{"compound": "L12 Fe3Ga", "method": "SevenNet-0 (machine-learned potential)", "bulk modulus [GPa]": 182}
{"compound": "Cl2 H1 K1", "space_group": "R-3m", "method": "r²SCAN", "bulk modulus [GPa]": 13}
{"compound": "Ge3 Hf1 Si1 W1", "space_group": "C2", "method": "PET-OMat-S (machine-learned potential)", "bulk modulus [GPa]": 147}
{"compound": "Al1 Pd2 Sr1 Zn1", "space_group": "I-4m2", "method": "PET-OMat-S (machine-learned potential)", "bulk modulus [GPa]": 68}
{"compound": "Pt2NiCo3", "space_group": "C2/m", "method": "EAM (force field)", "bulk modulus [GPa]": 200}
{"compound": "Ni1 Pt2", "space_group": "Cmcm", "system": "constrained to the Ir2Ni lattice", "method": "r²SCAN", "bulk modulus [GPa]": 334}
{"compound": "ScPd2Ga4", "space_group": "R-3m", "method": "MACE-MPA-0 (machine-learned potential)", "bulk modulus [GPa]": 91}
{"compound": "AuCu3-type GdSn3", "method": "MACE-MPA-0 (machine-learned potential)", "remark": "not the ground state", "bulk modulus [GPa]": 63}
{"compound": "Ga1 P1 Rb1", "space_group": "C2/m", "method": "GGA-PBEsol", "bulk modulus [GPa]": 30}
{"compound": "NaBiTi2O6", "space_group": "C2/m", "method": "r²SCAN", "bulk modulus [GPa]": 72}
{"compound": "zircon-type LuVO4", "space_group": "I41/amd", "method": "r²SCAN", "bulk modulus [GPa]": 151, "experimental value": "bulk modulus = 147 GPa (powder, high-pressure X-ray diffraction in methanol-ethanol)"}
{"compound": "Ag2 Cd1 Se2 Sn1 Te2", "space_group": "Ama2", "method": "PET-OMat-S (machine-learned potential)", "bulk modulus [GPa]": 36}
{"compound": "Li4Sn2S5O", "space_group": "Cm", "method": "GGA-PBEsol", "bulk modulus [GPa]": 38}
{"compound": "Ta2Ru4NiIr", "space_group": "P4/mmm", "method": "SevenNet-0 (machine-learned potential)", "bulk modulus [GPa]": 268}
{"compound": "Hf1 O4 Sr2", "space_group": "I4/mmm", "system": "at a pressure of 15 GPa", "method": "r²SCAN", "bulk modulus [GPa]": 199}
{"compound": "Nb2 Ta1 W5", "space_group": "Amm2", "method": "PET-MAD-S 1.6 (machine-learned potential)", "bulk modulus [GPa]": 188}
{"compound": "Cd1 S1 Zr3", "space_group": "Cmcm", "method": "MACE-MPA-0 (machine-learned potential)", "bulk modulus [GPa]": 110}
{"compound": "Co2 Fe9 Pd1", "space_group": "P4/mmm", "method": "SevenNet-0 (machine-learned potential)", "bulk modulus [GPa]": 240}
{"compound": "Sn1 Zn3", "space_group": "Pm-3m", "system": "constrained to the SnNi3 lattice", "method": "r²SCAN", "bulk modulus [GPa]": 294}
{"compound": "Cu2 Ta1", "space_group": "I4/mmm", "method": "MACE-MPA-0 (machine-learned potential)", "bulk modulus [GPa]": 151}
{"compound": "Al1 C2 Cr2 Mo1", "space_group": "P6_3/mmc", "method": "PET-OMat-S (machine-learned potential)", "bulk modulus [GPa]": 177}
{"compound": "Pd1 Sb3 Sc2", "space_group": "P-4m2", "method": "GGA-PBEsol", "bulk modulus [GPa]": 88}
{"compound": "Ti2Fe2Rh2AlGa", "space_group": "P-4m2", "method": "MACE-MPA-0 (machine-learned potential)", "bulk modulus [GPa]": 195}
{"compound": "Bi2 Cu1 Fe1 O6", "space_group": "R3", "method": "PET-OMat-S (machine-learned potential)", "remark": "not the ground state", "bulk modulus [GPa]": 105}